Calculated properties

We ran PBEsol on Ni5Ge3 (C2/c) (-3% biaxial strain in the (100) plane) and found that its average volume per atom is 11.7 Å3/atom.

We ran PBEsol on CsKCl2 (Cmcm, no. 63) and found that its average volume per atom is 34.6 Å3/atom.

We ran LDA on TiPtSe4 (P2/m) (at 8 GPa) and found that its average volume per atom is 18.5 Å3/atom.

When MnFeNi (P3m1, no. 156) (uniaxially strained by -0.75% along [0001]) is calculated with PBE, the average volume per atom is 10.6 Å3/atom.

We ran PET-OMat-S (machine-learned potential) on SbTe4 (P4/mcc, no. 124) and found that its average volume per atom is 34.1 Å3/atom.

When Ti2Ni (Fd-3m, no. 227) (at 6 GPa) is calculated with r2SCAN, the average volume per atom is 14.3 Å3/atom. Experimentally, Ti2Ni (Fd-3m) at ambient pressure has a volume of 14.94 Å³/atom (diffraction).

When cubic CaZrO3 is calculated with r2SCAN, the average volume per atom is 13.9 Å3/atom. As measured, CaZrO3 (Pm-3m) has a volume of 12.99 Å³/atom (diffraction).

When BaSrTi2O6 (Pm, no. 6) is calculated with rigid-ion Morse (force field) (remark: doubtful), the average volume per atom is 12.4 Å3/atom.

We ran PBEsol on MoTiCN (Pm, no. 6) and found that its average volume per atom is 9.8 Å3/atom.

We ran PBE on Ba2HgZnO4 (P4/mmm) and found that its average volume per atom is 19.3 Å3/atom.

When HfZr4NbN6 (Cm, no. 8) is calculated with r2SCAN, the average volume per atom is 11.7 Å3/atom.

When FeCoPdCu (Pmmm, no. 47) is calculated with SevenNet-l3i5 (machine-learned potential) (remark: doubtful: it relaxed to a cell whose proportions differ from the given one's by over 8%), the average volume per atom is 12.7 Å3/atom.

When ScCuS2 (P3m1) (at 3 GPa) is calculated with PBE, the average volume per atom is 17.8 Å3/atom. As measured, ScCuS2 (P3m1) at ambient pressure has a volume of 18.40 Å³/atom (diffraction).

We ran PBE+U on Ca2NiMoO6 (Fm-3m) and found that its average volume per atom is 12.0 Å3/atom.

When KMoTl2F6 (Fm-3m, no. 225) is calculated with MACE-MPA-0 (machine-learned potential), the average volume per atom is 20.0 Å3/atom. Measurements on it find a volume of 18.09 Å³/atom (diffraction).

When TiYSc2O6 (R32, no. 155) (at 10 GPa) is calculated with PBE, the average volume per atom is 11.6 Å3/atom.

We ran LDA on Sn2Ge5S7 (C2/m) and found that its average volume per atom is 20.1 Å3/atom.

We ran PET-OMat-S (machine-learned potential) on InGa2AlP4 (Cm, no. 8) (at 1.5 GPa) and found that its average volume per atom is 21.7 Å3/atom.

We ran SevenNet-l3i5 (machine-learned potential) on Sc2InGaN4 (P2/m, no. 10) and found that its average volume per atom is 11.5 Å3/atom.

We ran PBEsol on MgMnTe2 (Cm, no. 8) and found that its average volume per atom is 31.4 Å3/atom.

When Ti7C3N4 (I4mm) is calculated with LAK, the average volume per atom is 10.0 Å3/atom.

We ran vdW-DF-cx on NiCu2Al (R-3m, no. 166) (uniaxially strained by +1.5% along [0001]) and found that its average volume per atom is 12.2 Å3/atom.

We ran PBE on TaAl2 (P6/mmm) and found that its average volume per atom is 16.3 Å3/atom.

We ran PET-OMat-S (machine-learned potential) on Fe2Pt2SnSb (R3m, no. 160) and found that its average volume per atom is 19.6 Å3/atom.